Calculated properties

[r²SCAN] BN (space group P-6m2), two-dimensional (2D) nanosheet, 2-layer: calculated lowest direct bandgap = 5.253 eV [measured: BN (hexagonal (layered), P63/mmc): smallest direct gap = 6.42 eV (film, 300 K, photocurrent excitation spectroscopy)]
[HSE06@PBE] MgCdZnO3(11-20) (space group P3m1), 10.1 Å thick layer: calculated band gap = 2.47 eV